{"compound": "tetragonal Fe2PtNiN", "space_group": "P4/mmm, No. 123", "system": "under 10 GPa", "method": "DFT-HSE06", "computed energy gap [eV]": 0.00}
{"compound": "trigonal RuCoNi", "space_group": "P3m1, No. 156", "method": "DFT-PBEsol", "computed energy gap [eV]": 0.00}
{"compound": "monoclinic sodium antimony disulfide", "space_group": "C2/c, No. 15", "system": "initial space group C2/c", "expt.": "band gap = 1.73 eV (monoclinic, powder, 300 K, UV-Vis diffuse reflectance)", "method": "r2SCAN+D3(BJ)", "computed energy gap [eV]": 1.12}
{"compound": "tetragonal Mg4Sc6HfZr", "space_group": "I4/mmm, No. 139", "system": "(001) plane strained biaxially by -1%", "method": "DFT-PBEsol", "computed energy gap [eV]": 0.00}
{"compound": "orthorhombic MgAgCd2Te4", "space_group": "Ama2, No. 40", "system": "lattice parameters set to MgAgZn2Te4 values", "method": "HSEsol", "computed energy gap [eV]": 0.00}
{"compound": "tetragonal TaMn2Ga", "space_group": "P4/mmm, No. 123", "system": "(001) plane strained biaxially by +1.2%", "method": "DFT (LDA)", "computed energy gap [eV]": 0.00}
{"compound": "hexagonal ordered Zr0.75Ti0.25Sb", "space_group": "P-6m2, No. 187", "system": "ordered, space group P-6m2, 50% unlike pairs", "method": "DFT-PBEsol", "computed energy gap [eV]": 0.00}
{"compound": "cubic ReSTe", "space_group": "F-43m, No. 216", "system": "+1.5% axial strain in the [110] direction", "method": "SCAN0", "computed energy gap [eV]": 1.14}
{"compound": "orthorhombic CaFeN3", "space_group": "Cmcm, No. 63", "method": "LAK", "computed energy gap [eV]": 0.00}
{"compound": "cubic LiLuPtGe", "space_group": "F-43m, No. 216", "system": "lattice parameters set to LiLuNiGe values", "method": "DFT-HSE06", "computed energy gap [eV]": 1.45}
{"compound": "La4PdO7", "space_group": "C2/m", "system": "-3% uniaxial strain along [100]", "method": "DFT-PBEsol", "computed energy gap [eV]": 0.29}
{"compound": "SnAlF5", "space_group": "Immm", "method": "DFT-HSE06", "computed energy gap [eV]": 4.96}
{"compound": "orthorhombic nitrosyl chloride", "space_group": "Pnma, No. 62", "system": "under 1 GPa", "method": "r2SCANh", "computed energy gap [eV]": 2.55}
{"compound": "orthorhombic MgGa2SnN4", "space_group": "Pmm2, No. 25", "method": "optB88-vdW", "computed energy gap [eV]": 0.70}
{"compound": "Hf3Mn2Ag", "space_group": "P4/mmm", "system": "at 10 GPa", "method": "DFT (LDA)", "computed energy gap [eV]": 0.00}
{"compound": "tetragonal YAg5Al2", "space_group": "I4/mmm, No. 139", "method": "DFT-PBEsol", "computed energy gap [eV]": 0.00}